PBE gives ZnMn2Te4 [Fd-3m] (+0.8% biaxial strain in the (110) plane) an average volume per atom of 27.3 Å³/atom.

PET-OMat-S (machine-learned potential) predicts that trigonal ordered In0.125Al0.875N [P3m1] has an average volume per atom of 11.3 Å³/atom.

PBE+D3(BJ) gives hexagonal ordered W0.5Mo0.5S2 [P-6m2] (-1% equibiaxial strain in (0001)) an average volume per atom of 17.0 Å³/atom.

PBE predicts that orthorhombic La2Ag3Cu3Al4 [Amm2] (uniaxial strain ε = +0.8% along [010]) has an average volume per atom of 19.0 Å³/atom.

optB88-vdW predicts that cubic Pt2BeGe [Fm-3m] has an average volume per atom of 14.2 Å³/atom.

As measured, K3PS4 (Pnma) has a volume of 26.93 Å³/atom (diffraction). PET-MAD-S 1.6+D3(BJ) (machine-learned potential) predicts that tetragonal K3PS4 [I-42m] has an average volume per atom of 32.8 Å³/atom.

PET-OMAD-S (machine-learned potential) predicts that monoclinic Ni3Sn2Bi2 [C2/m] has an average volume per atom of 18.9 Å³/atom.

r2SCAN+rVV10 gives defect chalcopyrite HgGa2Se4 [I-4] an average volume per atom of 25.6 Å³/atom.

PBEsol predicts that monoclinic WMo5 [C2/m] (+3% equibiaxial strain in (100)) has an average volume per atom of 15.9 Å³/atom.

GFN1-xTB (tight binding) gives CuPt-ordered GaAlAs2 [R3m] (+1.5% uniaxial strain along [0001]) an average volume per atom of 23.0 Å³/atom.

PET-OMat-S (machine-learned potential) predicts that cubic NbW [Pm-3m] has an average volume per atom of 17.1 Å³/atom.

RPBE gives Zr6NiTe2 [P-62m] an average volume per atom of 21.8 Å³/atom.

In experiments on unstrained CoSb3 (Im-3), the volume is 23.05 Å³/atom (diffraction). MACE-MPA-0 (machine-learned potential) gives skutterudite CoSb3 (uniaxial strain ε = +1% along [111]) an average volume per atom of 23.9 Å³/atom.

In experiments on Cu3As (P-3c1), the volume is 13.48 Å³/atom (diffraction). PBEsol predicts that hexagonal Cu3As [P6_3/mmc] has an average volume per atom of 13.5 Å³/atom.

LDA predicts that CdAuSb [P4/nmm] (at 2 GPa) has an average volume per atom of 23.2 Å³/atom.

PET-OMAD-S (machine-learned potential) gives Sn3As4 [P63/m] an average volume per atom of 31.3 Å³/atom.

PW91 predicts that RhCo [R-3m] (+1.2% biaxial strain in the (11-20) plane) has an average volume per atom of 13.0 Å³/atom.

PBE predicts that monoclinic ordered Zr0.5Ti0.5O2 [P2_1/m] (at p = 5 GPa) has an average volume per atom of 10.7 Å³/atom.

SevenNet-l3i5 (machine-learned potential) predicts that orthorhombic ordered Sn0.25Si0.75O2 [Fmm2] has an average volume per atom of 20.3 Å³/atom.

Measurements on PbZrO3 (Pbam) find a volume of 14.27 Å³/atom (100 K, diffraction). PBE gives tetragonal PbZrO3 [P4mm] an average volume per atom of 15.0 Å³/atom.

PBEsol predicts that Sc3InAl2N6 [P3m1] (at 2 GPa) has an average volume per atom of 10.4 Å³/atom.

As measured, SiC (R3m) has a volume of 10.33 Å³/atom (diffraction). Tersoff (force field) gives 4H-SiC (initial symmetry P63mc) an average volume per atom of 9.8 Å³/atom.

When SnSe (Fm-3m) is measured, the volume is 27.27 Å³/atom (diffraction). PBE gives rock-salt SnSe [Fm-3m] an average volume per atom of 28.3 Å³/atom.

SevenNet-0 (machine-learned potential) gives InBP2 [P-4m2] an average volume per atom of 17.6 Å³/atom.